First-principles data

Calculations on Sr₂CoIrIn₄ (Amm2, No. 38) with DFT-HSE06 yield an E_form of -0.2 eV/atom.
With DFT-PBEsol, we obtain for SrRu₂GeAs (I4mm, No. 107) an elastic stiffness c33 of 118.1 GPa, an elastic stiffness c44 of 60.50 GPa, a Poisson's ratio νH in the Hill approximation of 0.237, a longitudinal sound speed in the polycrystalline material of 4.823 km/s, a speed of sound (shear waves, polycrystal) of 2.831 km/s and a Debye temperature from elastic wave velocities of 352.4 K.
Calculations on KAsS₂ (P3̄m1, No. 164) with DFT (LDA) (remark: without LO-TO splitting) yield a top zone-centre optical mode of 286 cm-1.
Calculations on wurtzite CdTe (2 GPa) with DFT-r2SCAN (remark: without LO-TO splitting) yield a top zone-centre optical mode of 155 cm-1. In experiments on CdTe (F-43m) at ambient pressure, the highest zone-centre phonon is 141 cm⁻¹ (Raman scattering).
Calculations on ZrHfN₂ (Pmmn, No. 59) with DFT-PBEsol yield an E_form of -1.9 eV/atom.
Calculations on high-temperature Ru₂Ge₃ (biaxial ε∥ = -1.5%, (001) plane) with DFT-r2SCAN yield an average volume per atom of 15 A^3/atom. Measurements on unstrained Ru2Ge3 (P-4c2) find a volume of 14.76 Å³/atom (diffraction).
With PBEsol+SOC, we obtain for CaMn₂P₂ (I4/mmm, No. 139) a magnetic moment of 0.4 μ_B/atom.
With DFT-r2SCAN, we obtain for In₂Al₃As₅ (I4̄m2, No. 119) a G_Hill of 37.72 GPa, a Hill Young's modulus EH of 95.64 GPa, an elastic stiffness c11 of 127.5 GPa, an elastic stiffness c12 of 27.69 GPa and an elastic stiffness c13 of 51.65 GPa.